DFT results

MgY₂Te₄ (space group C2/m, No. 12) | HSE06 hybrid DFT | cell volume per atom: 32.4 A^3/atom
CuAg (space group Pmma, No. 51) | optB88-vdW | cell volume per atom: 15.0 A^3/atom
BaCa (space group P4/nmm, No. 129) | PET-OMat-S (machine-learned potential) (remark: doubtful: it relaxed to a cell whose proportions differ from the given one's by over 8%) | cell volume per atom: 53.0 A^3/atom
Heusler HfPd₂Sn | r²SCAN+rVV10 | cell volume per atom: 17.4 A^3/atom
GaAlBAs3 (space group Imm2) | MACE-MPA-0 (machine-learned potential) | cell volume per atom: 20.2 A^3/atom
Cs₄MgAsP (space group R3m, No. 160) | DFT (PBEsol) | cell volume per atom: 45.4 A^3/atom
PbSnS2 (space group P21/c) | rVV10 | cell volume per atom: 26.7 A^3/atom
Cd₄O₂TeSe (space group I-4, No. 82) | HSEsol | cell volume per atom: 22.1 A^3/atom
Y₄IrSe₃ (space group Cmmm, No. 65) | PET-MAD-S 1.6 (machine-learned potential) | cell volume per atom: 24.7 A^3/atom
MgYAuCu (space group F-43m, No. 216) | r2SCAN meta-GGA | cell volume per atom: 19.4 A^3/atom
B19 MoRh | SevenNet-l3i5 (machine-learned potential) | cell volume per atom: 14.9 A^3/atom
V₇Ir (space group Im-3m, No. 229) | MACE-MPA-0 (machine-learned potential) | cell volume per atom: 13.5 A^3/atom
Sc₆Ge₂PTe₃ (space group C2/m, No. 12) | r2SCAN meta-GGA | cell volume per atom: 22.9 A^3/atom
Li₈Be₄Sn₃Ge (space group P-43m, No. 215) | DFT (PBEsol) | cell volume per atom: 13.9 A^3/atom
YSc₂N₃ (space group P4/nmm, No. 129) | r2SCAN meta-GGA | cell volume per atom: 12.6 A^3/atom
Cu₂SiSe₃ (space group Imm2, No. 44) | PET-MAD-S 1.6 (machine-learned potential) | cell volume per atom: 20.7 A^3/atom
K₄CuAgSbBi (space group Cm, No. 8) | r2SCAN meta-GGA | cell volume per atom: 34.1 A^3/atom
hexagonal close-packed Ru | r²SCAN+D3(BJ)-ATM | cell volume per atom: 13.4 A^3/atom; vs measured: volume 13.55 Å³/atom (diffraction)
KNaGe₂As₂ (space group P3m1, No. 156) | r2SCAN meta-GGA | cell volume per atom: 25.3 A^3/atom
CoAu₅In₄ (space group Cm, No. 8) | PET-OMat-S (machine-learned potential) | cell volume per atom: 20.8 A^3/atom
ZnCdSn₂O₆ (space group R32, No. 155) | DFT (PBEsol) | cell volume per atom: 11.9 A^3/atom
Mn₂VCo₆Ge₃ (space group Immm, No. 71) | r2SCAN meta-GGA | cell volume per atom: 11.6 A^3/atom
Ga₆NP₄As (space group R3, No. 146) | r2SCAN meta-GGA | cell volume per atom: 18.8 A^3/atom
CaPtGeSi2 (space group I4mm) | DFT (PBEsol) | cell volume per atom: 18.1 A^3/atom